Computed values

With GLLB-SC, we obtain for ZnTe [F-43m] (+1.5% biaxial strain in the (001) plane) a calculated direct gap E$_{g}$,dir of 1.573 eV. Measurements on unstrained ZnTe (F-43m) find a band gap of 2.39 eV (2 K). Calculations on a nanosheet of Sb$_{2}$SeTe$_{2}$ with BLYP yield a calculated direct gap E$_{g}$,dir of 1.011 eV. With HSE06@PBE, we obtain for HgZnS2 [P63mc] (at 1.5 GPa) a calculated direct gap E$_{g}$,dir of 1.411 eV. With HSE06@PBE, we obtain for tetragonal TlInSe$_{2}$ a calculated direct gap E$_{g}$,dir of 1.123 eV. Measurements on it find a smallest direct gap of 1.36 eV (TlSe type, single crystal, forbidden direct transition, extrapolated to zero pressure, optical absorption).